Simulation summary

Task: estimate the DFT (PBEsol) result for VPt3 (No. 221) (ε_biax = -1.5% in the (111) plane).
Answer: D(E) averaged from about 0.2 eV below to about 0.2 eV above EF 1.110 states/eV per atom, mean Fermi velocity ⟨vF⟩ 2.585 10⁵ m/s, spin polarization ratio near the Fermi energy 73.09 % and maximum atom-resolved spin moment 1.344 μB
Measurements on unstrained VPt3 (phase not stated) find an ordered moment of 1 μB (for V, 1.7 K, atomically ordered).

Q: What does MACE-MPA-0+D3(BJ) (machine-learned potential) give for HfSiO4 (No. 216)?
A: The volume per atom is 23.3 Å3/atom.
In the lab, HfSiO4 (I41/amd) shows a volume of 10.73 Å³/atom (diffraction).

Task: estimate the PET-OMAD-S (machine-learned potential) result for PbSiGe2 (No. 156).
Answer: elastic stiffness coefficient c44 18.05 GPa

Task: estimate the DFT-LDA result for Ga3PBiSb (No. 8) (remark: doubtful).
Answer: D(E) averaged from about 0.2 eV below to about 0.2 eV above EF 0.030 states/eV per atom

Task: estimate the DFT (PBE) result for rock-salt GeSe.
Answer: Hill-averaged shear modulus GH 44.31 GPa, VRH Young's modulus 106.1 GPa, elastic stiffness coefficient c11 160.3 GPa, elastic stiffness coefficient c12 7.46 GPa, elastic stiffness coefficient c44 30.25 GPa and isotropic Poisson ratio (VRH) 0.197

Q: What does DFT-LDA give for RuGe (Pm-3m) (on the lattice of RuSi)?
A: The Hill-averaged shear modulus GH is 129.0 GPa, the VRH Young's modulus is 346.8 GPa, the elastic stiffness coefficient c11 is 628.1 GPa, the elastic stiffness coefficient c12 is 242.3 GPa, the elastic stiffness coefficient c44 is 98.00 GPa and the isotropic Poisson ratio (VRH) is 0.344.

Task: estimate the DFT (PBE) result for PtPdGe (No. 189).
Answer: formation energy -0.48 eV atom⁻¹

Q: What does PET-OMat-S (machine-learned potential) give for an isolated sheet of WSSe (remark: without LO-TO splitting)?
A: The ω_max(Γ) is 411 cm^-1.